DFT results

## (001)-oriented tetragonal SiVZr surface (P4/nmm), Zr termination above Si
DFT (r2SCAN) results
workfunction: 2.82 eV

## (101)-oriented tetragonal IrRh3Sb4Sr2 surface (P-4m2), 2 Sr termination above IrSb
DFT (r2SCAN) results
workfunction: 2.17 eV

## (10-10)-oriented hexagonal Laves phase Be2Mo surface, 2 Be termination above 2 Be and Mo2Be
DFT (r2SCAN) results
workfunction: 4.80 eV

## L12 Cu3Al (Pm-3m), (110) surface, ending in 2 Cu over CuAl
DFT (r2SCAN) results
workfunction: 4.41 eV

## Ti3IrPtIn3 (P-6), (10-10) surface, ending in half a plane of TiIn over In and Ir
DFT (r2SCAN) results
workfunction: 4.21 eV

## (101)-oriented orthorhombic Ho6Ni2Sn surface (Immm), Sn termination above HoNi
DFT (r2SCAN) results
workfunction: 3.99 eV

## EuPdIn2 (Cmcm), (010) surface, ending in Eu over 2 In
DFT (r2SCAN) results
workfunction: 2.89 eV

## (110)-oriented tetragonal B2La3N3Ni2 surface (I4/mmm), 2 Ni termination above La3B2N3
DFT (r2SCAN) results
workfunction: 3.21 eV

## (010)-oriented orthorhombic Ca3Ga5 surface (Cmcm), 2 Ca termination above 2 Ga
DFT (r2SCAN) results
workfunction: 2.90 eV

## (100)-oriented tetragonal AsNbSi surface (P4/nmm), AsNbSi termination above AsNbSi
DFT (r2SCAN) results
workfunction: 4.46 eV

## 6H-SrIrO3 (C2/c), (001) surface, ending in half a plane of Ir over O
DFT (r2SCAN) results
workfunction: 4.49 eV
experiment: SrIrO3 (orthorhombic perovskite, Pnma): work function = 5.3 eV (film, XPS secondary electron cut-off)

## (10-11)-oriented rhombohedral Pd4Y3 surface (R-3), a half layer of Pd termination above Pd and Y
DFT (r2SCAN) results
workfunction: 3.25 eV

## Nb3Cr3C (Fd-3m), (100) surface, ending in Nb over 2 Cr
DFT (r2SCAN) results
workfunction: 3.96 eV

## (1-11)-oriented triclinic GeSi7Ti8 surface (P-1), 4 Si termination above 4 Ti
DFT (r2SCAN) results
workfunction: 4.42 eV

## (01-111)-oriented rhombohedral F2NiPt surface (R-3m), F termination above Ni
r2SCAN+rVV10 results
workfunction: 5.15 eV

## (01-120)-oriented rhombohedral CdGa4SSb4 surface (R3m), a half layer of CdS termination above Ga4Sb4
r2SCAN+rVV10 results
workfunction: 4.46 eV

## (011)-oriented orthorhombic AuCa2Zn surface (Amm2), Ca termination above Zn
DFT (r2SCAN) results
workfunction: 2.54 eV

## (100)-oriented tetragonal Co3Pt5 surface (P4/mmm), Co2Pt2 termination above CoPt3
DFT (r2SCAN) results
workfunction: 4.64 eV

## (001)-oriented tetragonal Au2RhZn3 surface (P4/mmm), Au termination above Zn and Au
DFT (r2SCAN) results
workfunction: 4.77 eV

## (0001)-oriented hexagonal InSc2Se surface (P6_3/mmc), a half layer of Se termination above Sc
DFT (r2SCAN) results
workfunction: 4.54 eV

## (0001)-oriented rhombohedral CGaZr2 surface (R-3m), Zr termination above C
DFT (r2SCAN) results
workfunction: 4.51 eV

## (101)-oriented orthorhombic NdZn2 surface (Imma), 2 Zn termination above 2 Zn
DFT (r2SCAN) results
workfunction: 3.79 eV

## BiInS2 (R-3m), (10-11) surface, ending in half a plane of Bi over S
r2SCAN+rVV10 results
workfunction: 5.17 eV

## (001)-oriented tetragonal CuGaGeTe4 surface (I-4), Ga termination above 2 Te
r2SCAN+rVV10 results
workfunction: 4.56 eV

## (10-11)-oriented hexagonal IrTa3Zr2 surface (P6_3/mmc), Ir termination above Ta
DFT (r2SCAN) results
workfunction: 3.71 eV

## BaIrIn2 (Cmcm), (010) surface, ending in Ba over 2 In
DFT (r2SCAN) results
workfunction: 1.98 eV

## (0001)-oriented trigonal Fe5Si surface (P-3m1), Si termination above Fe
DFT (r2SCAN) results
workfunction: 4.89 eV

## (11-20)-oriented hexagonal CuMg3PtRhY3 surface (P-6), 2 Mg termination above RhPtCu
DFT (r2SCAN) results
workfunction: 3.41 eV

## (100)-oriented triclinic Bi6MgNb3O18 surface (P1), O termination above Bi
DFT (r2SCAN) results
workfunction: 5.68 eV

## (100)-oriented monoclinic MoZr5 surface (C2/m), Zr termination above Zr and ZrMo
DFT (r2SCAN) results
workfunction: 3.17 eV

## (10-10)-oriented hexagonal BLaNi4 surface (P6/mmm), NiB termination above 4 Ni
DFT (r2SCAN) results
workfunction: 5.17 eV

## EuIrAl4Si2 (P4/mmm), (100) surface, ending in Al2Si2 over EuIrAl2
DFT (r2SCAN) results
workfunction: 4.45 eV